Simulation summary

V₃W₃Os₂ (Pma2)
functional: the learned potential PET-OMATPES, at its own relaxed structure and not DFT's
V_atom (MLIP): 14.62 A^3/atom
energy of formation ΔE_f from a machine-learned interatomic potential: -0.209 eV/atom
energy with respect to competing phases using a machine-learning interatomic potential: 32 meV/atom

LiBe2BO3F2 (P21)
functional: the learned potential PET-MAD, at its own relaxed structure and not DFT's
V_atom (MLIP): 9.99 A^3/atom
energy of formation ΔE_f from a machine-learned interatomic potential: -3.033 eV/atom
energy with respect to competing phases using a machine-learning interatomic potential: 58 meV/atom

sodium bismuthate (Pnna)
functional: the learned potential PET-MAD, at its own relaxed structure and not DFT's
V_atom (MLIP): 13.96 A^3/atom
energy with respect to competing phases using a machine-learning interatomic potential: 8 meV/atom
lab value: NaBiO3 (R-3): volume = 14.31 Å³/atom (diffraction)

Si₄CO₆ (R3m)
functional: the learned potential PET-MAD, at its own relaxed structure and not DFT's
V_atom (MLIP): 9.89 A^3/atom
energy with respect to competing phases using a machine-learning interatomic potential: 361 meV/atom

mercury indium sulfide (P4̄2c)
functional: the learned potential PET-MAD, at its own relaxed structure and not DFT's
V_atom (MLIP): 26.06 A^3/atom
energy of formation ΔE_f from a machine-learned interatomic potential: -0.601 eV/atom
energy with respect to competing phases using a machine-learning interatomic potential: 38 meV/atom
lab value: HgIn2S4 (Fd-3m): volume = 22.57 Å³/atom (diffraction)

CaGeSi (I4̄m2)
functional: the learned potential PET-MAD, at its own relaxed structure and not DFT's
V_atom (MLIP): 21.73 A^3/atom
energy of formation ΔE_f from a machine-learned interatomic potential: -0.421 eV/atom
energy with respect to competing phases using a machine-learning interatomic potential: 89 meV/atom

V₂RuBe (Fm3̄m)
functional: the learned potential PET-OMATPES, at its own relaxed structure and not DFT's
V_atom (MLIP): 12.53 A^3/atom
energy of formation ΔE_f from a machine-learned interatomic potential: -0.065 eV/atom
energy with respect to competing phases using a machine-learning interatomic potential: 278 meV/atom

NaRu₂Ge₂ (Fddd)
functional: the learned potential PET-MAD, at its own relaxed structure and not DFT's
V_atom (MLIP): 19.71 A^3/atom
energy of formation ΔE_f from a machine-learned interatomic potential: -0.167 eV/atom
energy with respect to competing phases using a machine-learning interatomic potential: 48 meV/atom

NaAu₂Al (P6₃/mmc)
functional: the learned potential PET-MAD, at its own relaxed structure and not DFT's
V_atom (MLIP): 19.55 A^3/atom
energy of formation ΔE_f from a machine-learned interatomic potential: -0.349 eV/atom
energy with respect to competing phases using a machine-learning interatomic potential: 48 meV/atom

silver copper sulfide (P1̄)
functional: the learned potential PET-MAD, at its own relaxed structure and not DFT's
V_atom (MLIP): 16.25 A^3/atom
energy of formation ΔE_f from a machine-learned interatomic potential: -0.083 eV/atom
energy with respect to competing phases using a machine-learning interatomic potential: 100 meV/atom
lab value: AgCuS (Pmc21): volume = 17.58 Å³/atom (13 K, diffraction)

LiRhH₃ (Pm3̄m)
functional: the learned potential PET-MAD, at its own relaxed structure and not DFT's
V_atom (MLIP): 7.88 A^3/atom
energy of formation ΔE_f from a machine-learned interatomic potential: -0.343 eV/atom
energy with respect to competing phases using a machine-learning interatomic potential: -29 meV/atom

BaPd₂Pb (R3̄m)
functional: the learned potential PET-MAD, at its own relaxed structure and not DFT's
V_atom (MLIP): 23.88 A^3/atom
energy of formation ΔE_f from a machine-learned interatomic potential: -0.554 eV/atom
energy with respect to competing phases using a machine-learning interatomic potential: 38 meV/atom